Computed values

formula & space group & case & measured & method & remark & theoretical electronic band gap [eV] \\
\hline
Cu1 Rb2 S4 V1 & Fddd & geometry optimized at the r²SCAN+rVV10 level & - & DD-RSH-CAM with spin-orbit coupling & - & 3.5 \\
In1 K1 Se2 & C2/c & geometry optimized at the r²SCAN+rVV10 level & In1 K1 Se2 (C2/c): optical gap 2.71 eV (at an unstated temperature, from a Tauc plot of absorption, on a film) & r²SCAN0 & - & 3.5 \\
Ba1 I4 O12 Pd1 & P1 & structure from r2SCAN relaxation & band gap 1.97 eV (UV-vis diffuse reflectance) & DD-r²SCANH with spin-orbit coupling & - & 4.9 \\
huntite-type GdFe$_3$(BO$_3$)$_4$ & - & - & - & PBE+U & - & 2.0 \\
X2-Y$_2$SiO$_5$ & C2/c & - & optical gap 6.69 eV (8 K) & r²SCANh & - & 6.3 \\
α-Bi2O3 & P21/c & - & band gap 2.8 eV (approximate) & r²SCAN, corrected for spin-orbit coupling & - & 2.5 \\
spinel Sn$_3$N$_4$ & Fd$\bar{3}$m & structure from r2SCAN relaxation & band gap 1.6 eV (powder, soft X-ray absorption and emission spectroscopy) & CAM-B3LYP & - & 4.4 \\
cubic CsPbCl3 & Pm-3m & on the r2SCAN+rVV10 structure & - & QSGW with the vertex & - & 4.1 \\
celestine (SrSO4) & Pnma & - & - & PBE+D3 & - & 6.1 \\
Ga2SnGeS6 & Fdd2 & on the r2SCAN+rVV10 structure & - & G0W0 from HSE06 & - & 2.8 \\
Cr1 F2 & P2$_1$/c & - & - & optB86b-vdW & - & 0.8 \\
marcasite-type RuSb$_2$ & - & - & band gap 0.3 eV (powder, 300 K, thermal activation of conductivity) & DFT-PBE & - & 0.0 \\
scheelite-type PbWO4 & I41/a & - & optical gap 4.3 eV (exciton peak from polarized reflectivity) & revTPSS & - & 3.3 \\
Cs1 Hg1 Se3 Y1 & Cmcm & - & band gap 2.54 eV (single crystal, (001) face, single-crystal optical absorption) & BLYP & - & 1.3 \\
ordered In$_{0.5}$Al$_{0.5}$P & I$\bar{4}$2d & structure from r2SCAN relaxation & In0.5Al0.5P (zincblende random alloy, F-43m): smallest direct gap 2.6 eV (film, low-temperature optical absorption) & G0W0 from r²SCAN, plus r²SCAN's shift by spin-orbit coupling & - & 2.5 \\
Cd1 Sb1 & Pbca & geometry optimized at the r²SCAN+rVV10 level & band gap 0.5 eV & DD-RSH-CAM & without spin–orbit coupling, which may invert its bands & 0.5 \\
Ba2 Gd1 In1 Te5 & Cmc2$_1$ & geometry optimized at the r²SCAN+rVV10 level & - & B3LYP & - & 1.7 \\
Bi2Ge3O9 & P63/m & - & - & B3LYP & - & 5.0 \\
orthorhombic PbBr$_2$ & - & - & optical gap 3.93 eV (8 K, two-photon excitation spectroscopy) & PBE0 & - & 4.6 \\
antifluorite Na$_2$Te & - & geometry optimized at the r²SCAN+rVV10 level & - & r²SCAN0 & - & 3.9 \\
trigonal Cs$_3$Sb$_2$Cl$_9$ & P321 & - & band gap 2.96 eV (powder, diffuse reflectance) & HSE06+D3 & - & 2.9 \\
Ba1 In2 La2 S7 & Pbam & structure from r2SCAN relaxation & - & r²SCANh & - & 2.3 \\
ZnIn2Te4 & I-4 & on the r2SCAN+rVV10 structure & band gap 1.4 eV (indirect, photoconductivity) & mTASK & - & 2.2 \\
antifluorite K$_2$Se & Fm$\bar{3}$m & - & - & HSE06+D3 & - & 3.2 \\